According to PBE0@PBE, CdSnS2 (R3m) (+0.75% uniaxial strain along [1-100]) has a calculated band gap of 1.16 eV.
At the B3LYP level, tetragonal GePt₂SiTi₂ (P4̄m2) (ε_biax = -0.75% in the (001) plane) shows a calculated band gap of 2.04 eV.
At the GW (G0W0@LDA) level, WO3 (Pm-3m) (+2% uniaxial strain along [001], other dimensions held) shows a calculated band gap of 1.11 eV. Experimentally, unstrained WO3 (phase not stated) has a band gap of 2.6 eV (direct).
According to HSE06@PBE, trigonal Mo₄Se₃Te₅ (P3m1) has a calculated band gap of 0.52 eV.
At the HSE level, orthorhombic In₂N₅Sc₂Y (Amm2) shows a calculated band gap of 1.66 eV.
According to r2SCAN+rVV10, TiSSe (P-6m2) has a calculated band gap of 0.00 eV.
At the LDA level, orthorhombic MoSe₄W (Pmma) (ε_biax = +3% in the (100) plane) shows a calculated band gap of 0.66 eV. Experimentally, Mo0.5W0.5Se2 (monolayer, P63/mmc) has an optical gap of 1.65 eV (monolayer, 12 K, photoluminescence).
At the LAK level, Ga (Cmce) (+1% biaxial strain in the (100) plane, other dimensions held) shows a calculated band gap of 0.00 eV. As measured, unstrained Ga (Cmce) has a band gap of 0 eV (a metal, no gap).
According to GW (G0W0@PBE), trigonal calcium zirconium oxide (CaZrO₃) (P3m1) (ε_biax = +1% in the (0001) plane) has a calculated band gap of 5.32 eV.
According to GGA-PBEsol, monoclinic MoSi₄W (P2) (ε_biax = -3% in the (001) plane) (remark: doubtful: the gap is so narrow that the bands may be crossed or inverted) has a calculated band gap of 0.07 eV.
At the GW (G0W0@PBE) level, tetragonal lithium iodide (LiI) (I4/mmm) shows a calculated band gap of 5.84 eV. In experiments on LiI (Fm-3m), the band gap is 6.0 eV.
According to GLLB-SC, CaCl2-type CaBr2 (Pnnm) (+1% uniaxial strain along [010]) has a calculated band gap of 8.19 eV.
According to GGA-PBEsol, monoclinic GeO₈Si₃ (P2/m) has a calculated band gap of 3.69 eV.
According to LDA, tetragonal PZT 50/50 (Pb₂ZrTiO₆) (P4mm) (ε_biax = -2.4% in the (001) plane) has a calculated band gap of 1.60 eV.
According to GGA-PBEsol, orthorhombic Al₂N₅Sc₂Y (Immm) has a calculated band gap of 0.44 eV.
According to HSE06@PBE, trigonal AlGaN₂ (P3m1) has a calculated band gap of 3.65 eV.